crystal, symmetry, system, lab value, theory, remark, result
ordered Ge0.25Si0.75, P3m1, -0.8% isotropic strain within the (0001) plane, -, GGA-PBEsol, -, cell parameter a 3.840 Å; unit-cell edge length c 6.411 Å; mass density 3.181 g/cm^3; mean NN distance 2.360 Å; shortest Si–neighbor distance in the first coordination shell 2.352 Å; longest Si bond length in the first coordination shell 2.414 Å
NiAs-type IrSn, -, -0.8% isotropic strain within the (0001) plane, unstrained IrSn (P63/mmc): volume = 19.05 Å³/atom (diffraction), r²SCAN, -, volume per atom 19.2 A^3/atom
Ruddlesden-Popper Ba2SnO4, I4/mmm, at 4.5 GPa, -, r²SCAN, -, hole conductivity effective mass (directional harmonic mean) 1.572 m0
ordered Zr0.25Hf0.75N, Pm-3m, -, -, GGA-PBEsol, -, volume per atom 11.5 A^3/atom
BAl2As3, P3m1, -, -, GGA-PBEsol, -, ΘD (elastic) 416.5 K
Ru4GeSi3, R3, -, -, GGA-PBEsol, -, GH 103.8 GPa; E_VRH 269.3 GPa; elastic stiffness coefficient c11 379.1 GPa; elastic stiffness coefficient c12 154.4 GPa; elastic stiffness coefficient c13 131.4 GPa
L12 YAl3, -, -, -, GGA-PBE, doubtful, DOS within ~0.2 eV of EF 0.327 states/eV per atom
anatase TiO2, I41/amd, "+2% biaxial strain in the (001) plane, other dimensions held", "unstrained TiO2 (anatase, I41/amd): hole mass = 0.8 m_e (298 K)", r²SCAN, -, hole conductivity effective mass (directional harmonic mean) 1.468 m0; energy relative to the unstrained structure 13.19 meV/atom; avg. in-plane stress (+ = tension) 9.227 GPa
HfWCN, P3m1, -, -, GGA-PBEsol, -, mass density 14.64 g/cm^3; mean NN distance 2.202 Å; cell parameter a 2.970 Å; unit-cell edge length c 5.764 Å; average Hf-site bond length (6 nearest neighbors) 2.311 Å
YAuO2, P63/mmc, using the ScAuO2 cell parameters, -, HSE, -, calculated energy band gap 2.92 eV
rocksalt CdS, Fm-3m, -, "CdS (α, wurtzite, P63mc): formation enthalpy = -34.5 kcal/mol (298 K)", GGA-PBEsol, -, formation energy per atom -0.56 eV per atom
α-GeTe, R3m, -, "thermal conductivity = 8 W/(m K) (300 K), thermal conductivity = 4.4 W/(m K)", PET-OMAD-S (machine-learned potential), -, "lattice thermal conductivity at 300 K, averaged over x, y and z 5.966 W m⁻¹ K⁻¹; basal-plane (⊥ c) lattice thermal conductivity at T = 300 K 6.097 W m⁻¹ K⁻¹; κL,c(300 K) 5.703 W m⁻¹ K⁻¹; mean κ_lat of the monoisotopic crystal at T = 300 K 6.130 W m⁻¹ K⁻¹"
LiAg2Ge, Fm-3m, -, -, PET-OMAD-S (machine-learned potential), -, bulk modulus B0 77 GPa
zincblende AlAs, F-43m, +1.5% isotropic strain within the (110) plane, "unstrained AlAs (cubic, F-43m): smallest direct gap = 2.95 eV", GW (G0W0@LDA), -, calculated minimum vertical band gap 2.215 eV
YGaPb, F-43m, -, -, PET-OMAD-S (machine-learned potential), without LO-TO splitting, ω_max(Γ) 154 cm^-1
rock-salt ZnO, Fm-3m, -, ZnO (P63mc): band gap = 3.35 eV (300 K), PBE0@PBE, -, calculated energy band gap 3.43 eV